First-principles data

compound, symmetry, case, theory, remark, result, measured
Co1 Hf1 Si1, No. 62, shear strain of +3.6% between the [001] and [100] directions, PBEsol, -, density of states within about 0.4 eV of the Fermi level 0.684 states/eV per atom; energy relative to the unstrained cell 6.849 meV/atom; shear stress 4.247 GPa, -
brannerite-type UTi2O6, -, -, PBEsol+SOC, -, net moment 0.18 μB per atom, -
Pb4 Se1 Te4 Zn1, No. 160, -, PBEsol, -, computed smallest direct gap 1.013 eV, -
Fe7 Ni2, No. 164, (0001) in-plane biaxial strain of +2.4%, PBEsol, -, net moment 2.16 μB per atom, -
Al3 Co3 Nb2, No. 99, "+2.25% strain along [110], no Poisson relaxation", v2-sregTM, -, computed band gap 0.00 eV, -
CH3N3O2Se, No. 2, (010) in-plane biaxial strain of -0.8%, HSE06+D3, -, longest distance from C to its first shell of neighbours 1.089 Å, -
Ru3 Te4, No. 166, -, r2SCAN+rVV10, -, computed band gap 0.00 eV, -
La2 Sb1 Te1, No. 67, -, r2SCAN, -, density 6.290 g/cm³; mean distance to the nearest neighbour 3.237 Å; lattice constant a 9.229 Å; lattice constant b 13.06 Å; lattice constant c 9.233 Å; mean distance from the Sb site to its 6 nearest neighbours 3.241 Å, -
Br1 F1 Rb1, No. 139, -, SevenNet-l3i5 (machine-learned potential), without LO-TO splitting, top optical phonon 296 cm⁻¹, -
r-boron nitride, No. 160, under 4.5 GPa, HSE06, -, computed band gap 5.19 eV, "BN (3-layer polytype, R3m) at ambient pressure: optical gap 5.95 eV (8 K, micro-photoluminescence)"
Bi2 O4 Sr1, No. 12, under 3 GPa, rev-vdW-DF2, -, computed band gap 2.33 eV, -
Ni7 Re1, No. 225, -, TM, -, density of states within about 0.2 eV of the Fermi level 1.407 states/eV per atom; spin polarisation near the Fermi level -27.03 %; largest spin moment on one atom 0.801 μB, -
Sr4PbSeI2, P2/m, -, SevenNet-0 (machine-learned potential), doubtful: it relaxed to a cell whose proportions differ from the given one's by over 8%, bulk modulus 19 GPa, -
Pt4S, P-421c, at 5 GPa, PBEsol, -, computed band gap 0.00 eV, -
Co1 Mo1 Ti1, No. 156, -, PBEsol, -, net moment 0.14 μB per atom, -
YPd2Bi, P4/mmm, P4/mmm order with 33% unlike pairs, LDA, doubtful: it includes the strain energy of another functional's geometry, energy relative to the Fm-3m order 112.7 meV/atom, -
Hg2CrAl3O8, R-3m, -, MS-B86bl, -, computed band gap 1.13 eV, -
CuAlOTe, P4/nmm, -, r2SCAN, -, density of states within about 0.2 eV of the Fermi level 0.399 states/eV per atom, -
Ca1 Mn2 P2, No. 139, (001) in-plane biaxial strain of -0.5%, r2SCAN, -, net moment 0.61 μB per atom, -
Pb5 S5 Sn1 Te1, No. 156, -, r2SCAN+rVV10, -, volume 28.2 Å³ per atom, -
Mg3LuTi2N3O3, C2/m, -, r2SCAN+D3(BJ), -, energy of formation -2.33 eV per atom, -
P1 Si1 Te2 Ti2, No. 115, -, LDA, -, energy of formation -0.80 eV per atom, -
CH6N3O4Re, No. 2, under 6 GPa, HSE06+D3(BJ), -, computed smallest direct gap 4.377 eV; median energy of the optical transitions 9.439 eV, -
Ru3Ga2B2, Cmmm, -, r2SCAN, -, bulk modulus 244 GPa, -
Cs1 Mn1 O6 Ru1, No. 162, -, BEEF-vdW, -, density of states within about 0.4 eV of the Fermi level 0.429 states/eV per atom; spin polarisation near the Fermi level 24.20 %; largest spin moment on one atom 1.811 μB, -
Ga2 In3 N7 Sc2, No. 107, under 6 GPa, r2SCAN, -, computed band gap 0.39 eV, -
C4H9Cl2F3O3PSSb, No. 14, -, rVV10, without LO-TO splitting, top optical phonon 3093 cm⁻¹, -
Cu2 In5 P4 S4 Sc1, No. 121, -, r2SCAN, -, energy of formation -0.58 eV per atom, -
C8H26Al2N4, No. 2, under 6 GPa, LDA, -, mean electron mass 1.40 electron masses, -
RhPt5Cu4, P4/mmm, -, PET-OMat-S (machine-learned potential), -, bulk modulus 194 GPa, -
Mg2Hg2SSe3, R3m, -, HSE06, -, density 5.530 g/cm³; mean distance to the nearest neighbour 2.564 Å; lattice constant a 4.252 Å; lattice constant c 41.35 Å; mean distance from the Mg site to its 4 nearest neighbours 2.569 Å, -
Rh2CuAl3, P4/mmm, -, PBEsol, -, bulk modulus 180 GPa, -